Simulation summary

| formula | space group | system | method | atomic volume [A^3/atom] | experiment |
|---|---|---|---|---|---|
| tetragonal ScLaSe2 | P4/mmm | - | HISS+SOC | 25 | - |
| tetragonal HfO2 | - | - | PET-OMat-S (machine-learned potential) | 11 | HfO2 (P21/c): volume 11.53 Å³/atom (diffraction) |
| monoclinic ZnSn2O2Cl2 | C2/m | - | rVV10 | 20 | - |
| Ba2GaNbO6 | Fm-3m | - | r2SCAN+D3(BJ)-ATM | 13 | - |
| tetragonal Pt8Re | I4/mmm | - | r²SCAN | 15 | - |
| SrSnN | P4/nmm | - | rVV10 | 22 | - |
| Heusler LiPd2Ge | Fm-3m | - | PET-OMAD-S (machine-learned potential) | 13 | - |
| MgY2ScN | P4/mmm | - | vdW-DF-C09 | 21 | - |
| orthorhombic WSnCu6Se4S4 | Imm2 | - | LDA | 20 | - |
| K6Cd3O | C2/m | - | HSE06 | 41 | - |
| cubic RuMo | Pm-3m | - | r²SCAN | 15 | - |
| HfIr2Si2 | I4/mmm | - | r²SCAN | 15 | - |
| rhombohedral Ni3CoScMg | R3m | - | PBEsol | 13 | - |
| hexagonal Ta2N | P-31m | - | PET-OMat-S (machine-learned potential) | 13 | - |
| triclinic ZnSn3Ca2 | P1 | - | HSE06 | 27 | - |
| fluorite-type PtAl2 | Fm-3m | - | SCAN+rVV10 | 17 | volume 17.20 Å³/atom (diffraction) |
| orthorhombic Al4PAs3 | Pmm2 | - | r2SCAN+D3(BJ) | 22 | - |
| orthorhombic ZrSc2N | Immm | - | PBEsol | 18 | - |
| Au3Ag2 | C2/m | at 4 GPa | EAM (force field) | 16 | - |
| monoclinic CdZnPt2Ba2 | C2/m | - | BEEF-vdW | 29 | - |
| tetragonal LuYPSbO8 | I-4m2 | - | SevenNet-0+D3(BJ) (machine-learned potential) | 13 | - |
| Sr4Au | P2/m | - | PET-OMat-S (machine-learned potential) | 48 | - |
| CuPtNiAl3 | P4mm | - | vdW-DF3-opt2 | 13 | - |
| Cu5Sn | R32 | - | PBEsol | 13 | - |